DFT results

At the PET-MAD-S 1.6 (machine-learned potential) level, InNaTe2 (space group P-4m2) shows an elastic tensor component C44 of 4.08 GPa and a ν (Hill average) of 0.389.

According to PBEsol, Au5Pd (space group Cmmm) has a mean atomic volume of 16.5 Å³/atom.

According to r2SCAN, Ta2Ti2VN5 (space group P-6m2) has a phonon-limited basal-plane resistivity at 300 K of 60.26 μΩ-cm, a phonon-induced electrical resistivity in the c direction at 300 K of 440.0 μΩ-cm, an e-ph coupling constant of 1.026 and an electron mean free path at 300 K of 3.816 nm.

According to LDA, CsCl-type LiPd (space group Pm-3m) (+2% biaxial strain in the (111) plane) has a mean atomic volume of 12.5 Å³/atom. As measured, unstrained LiPd (Pm-3m) has a volume of 13.19 Å³/atom (diffraction).

At the SevenNet-l3i5 (machine-learned potential) level, AlZn4Cu2Si (space group P-6m2) shows a mean atomic volume of 14.7 Å³/atom.

According to r2SCAN, CuNa2CsS2 (space group I4/mmm) has a one-third of the trace of the high-frequency dielectric tensor of 3.512, a directionally averaged long-wavelength refractive index of 1.874 and a linear birefringence (e-ray index minus o-ray index) of 0.145.

At the HISS level, MoV5 (space group P-3m1) (+2.4% biaxial strain in the (0001) plane) (remark: doubtful: it relaxed to a cell whose proportions differ from the given one's by over 8%) shows a wavenumber of the lowest-lying optical phonon at the Brillouin zone centre (negative if imaginary) of 155.2 1/cm.

At the WC level, Sr2BaAs2 (space group P-3m1) shows a mean atomic volume of 35.3 Å³/atom.

According to PBEsol, AuV (space group Pmma) has a wavenumber of the lowest-lying optical phonon at the Brillouin zone centre (negative if imaginary) of 81.45 1/cm, an e-ph coupling constant of 0.410 and an electron mean free path at 300 K of 3.262 nm.

According to LDA, AlAg2La2 (space group Immm) has a density of states N(E) averaged over approximately EF ± 0.2 eV of 1.020 states/eV per atom.

According to PBEsol, Mn3CoNi2 (space group Pmmm) (remark: not the ground state; without LO-TO splitting) has a maximum zone-center phonon frequency (no LO-TO splitting) of 288 1/cm.

At the PET-OMat-S+D3(BJ) (machine-learned potential) level, Ca2SCl2 (space group R-3m) (remark: without LO-TO splitting) shows a maximum zone-center phonon frequency (no LO-TO splitting) of 293 1/cm.

According to r2SCAN, Mo3TiTa2 (space group P4/mmm) has an E_form of -0.13 eV per atom.

At the MACE-MPA-0 (machine-learned potential) level, aluminium niobate (AlNbO4) (space group F-43m) shows a Hill-averaged shear modulus GH of 17.30 GPa, a Hill Young's modulus EH of 48.46 GPa, an elastic tensor component C11 of 96.08 GPa, an elastic tensor component C12 of 73.60 GPa, an elastic tensor component C44 of 23.10 GPa and a ν (Hill average) of 0.400.

At the PBEsol level, MgY3O (space group Pmmm) (remark: without LO-TO splitting) shows a maximum zone-center phonon frequency (no LO-TO splitting) of 372 1/cm.

According to WC, NbCoPb (space group F-43m) has an average electron effective mass of 1.37 mₑ.

According to r2SCAN, Ni2PtMo (space group I-4m2) has a basal-plane ρλ of 7.804 10⁻¹⁶ Ω m² and a ρλ along the c-axis of 22.72 10⁻¹⁶ Ω m².

According to HSE06, IGZO (InGaZnO4) (space group R3m) (-3% biaxial strain in the (11-20) plane, other dimensions held) has a computed energy gap of 3.24 eV. Experimentally, unstrained InGaZnO4 (R-3m) has a band gap of 3.27 eV (powder, optical gap).

According to HSE06, ordered Pd2Ge0.5Si0.5 (space group P4/mmm) has a wavenumber of the lowest-lying optical phonon at the Brillouin zone centre (negative if imaginary) of 93.97 1/cm.

At the PBEsol level, GaYSr (space group P4/nmm) (remark: doubtful) shows a resistivity ρ at 300 K of 84.0 μΩ-cm.

At the SevenNet-l3i5 (machine-learned potential) level, ordered In0.2Ga0.6Al0.2P (space group R3m) shows a wavenumber of the lowest-lying optical phonon at the Brillouin zone centre (negative if imaginary) of 47.84 1/cm.

According to PET-OMat-S (machine-learned potential), AlAu5 (space group P-62m) has a mean atomic volume of 17.5 Å³/atom.

According to PBEsol, ZrAgGa (space group P63/mmc) has a mean atomic volume of 17.8 Å³/atom.

According to MACE-MPA-0 (machine-learned potential), TiNbZrN3 (space group P6_322) has an E_form of -1.27 eV per atom.